We ran r2SCAN on PtRu in P4/mmm (+1.6% biaxial strain in the (001) plane, other dimensions held) and found that its mean distance to the nearest neighbour is 2.758 Å, its shortest distance from Pt to its first shell of neighbours is 2.758 Å and its longest distance from Pt to its first shell of neighbours is 2.760 Å. When PbGe3Se4 in Cm (-2% biaxial strain in the (010) plane) is calculated with PBEsol, the lattice constant a is 11.28 Å, the lattice constant b is 8.153 Å, the lattice constant c is 3.994 Å, the density is 6.704 g/cm³, the mean distance to the nearest neighbour is 2.683 Å and the shortest distance from Se to its first shell of neighbours is 2.634 Å. When Co8Cu2TaTi in R3m (-3% uniaxial strain along [0001], other dimensions held) is calculated with MACE-MPA-0 (machine-learned potential), the energy relative to the unstrained cell is 12.23 meV/atom and the uniaxial stress, positive in tension is -11.27 GPa. When Ag2InTm in Fm-3m is calculated with r2SCAN, the volume is 21 Å³ per atom. When it is measured, the volume is 20.24 Å³/atom (diffraction). When CuHgO4Pb2 in P4/mmm is calculated with PBEsol, the calculated band gap is 0.0 eV. When an atomically thin sheet of Bi2InS9Sb3 is calculated with r2SCAN+rVV10 (remark: doubtful), the electron affinity is 4.8 eV. We ran r2SCAN+rVV10 on Co3GeSi4 in R3 and found that its energy of formation is 0.1 eV per atom. We ran SCAN on C2SiTi in P63mc and found that its mean electron mass is 0.69 electron masses. We ran LDA on Au2CdLiPt4 in Pmmm and found that its volume is 15 Å³ per atom. We ran PBEsol on HfTi3Si8 in Pmm2 and found that its energy of formation is -0.7 eV per atom. We ran optB88-vdW on rock salt gallium(III) nitride in Fm-3m (remark: doubtful: the gap is so narrow that the bands may be crossed or inverted) and found that its calculated smallest direct gap is 2.130 eV. Measurements on GaN (hexagonal, P63mc) find a band gap of 3.5 eV (0 K). We ran PET-OMAD-S (machine-learned potential) on ordered Ga0.5In0.5Sb in F-43m and found that its bulk modulus is 43 GPa. We ran TPSS on ordered Hf0.25Zr0.75O2 in Immm (remark: doubtful: it includes the strain energy of another functional's geometry) and found that its energy of formation is -3.5 eV per atom. When AlGaIn2O6 in R3 (+3% biaxial strain in the (11-20) plane, other dimensions held) is calculated with HSE06@PBE, the calculated smallest direct gap is 3.352 eV. We ran r2SCAN+SOC on N2SbTh2 in I4/mmm (at 2 GPa) and found that its density of states within about 0.2 eV of the Fermi level is 0.210 states/eV per atom. When Bi2GeI2 in R-3m (+2.4% biaxial strain in the (0001) plane) is calculated with r2SCAN+rVV10, the volume is 35 Å³ per atom. When Na2TiWO6 in R3 is calculated with PBE, the volume is 12 Å³ per atom. We ran RPBE+SOC on Na2NbS6Ta in P4/m (at 6 GPa) and found that its density of states within about 0.2 eV of the Fermi level is 0.182 states/eV per atom. We ran PBE+D3(BJ) on In8Te2Se3S3 in P3m1 (+1.6% uniaxial strain along [1-100], other dimensions held) and found that its mean distance to the nearest neighbour is 2.670 Å, its shortest distance from Se to its first shell of neighbours is 2.671 Å and its longest distance from Se to its first shell of neighbours is 2.682 Å. When FeLaSi in P4/nmm (-1.5% uniaxial strain along [001]) is calculated with r2SCAN, the volume is 20 Å³ per atom. When ordered W0.5Mo0.5S2 in P-6m2 (+3% biaxial strain in the (0001) plane, other dimensions held) is calculated with LDA, the energy relative to the unstrained cell is 27.21 meV/atom and the mean in-plane stress, positive in tension is 8.340 GPa. We ran PW91 on Al3As2Sb in I-4m2 and found that its energy of formation is -0.4 eV per atom. We ran PBEsol on NaLiSb2F12 in R-3m and found that its mean electron mass is 0.95 electron masses. We ran PBEsol on a sheet of GaSe (+0.8% biaxial strain in its plane) and found that its calculated band gap is 1.9 eV.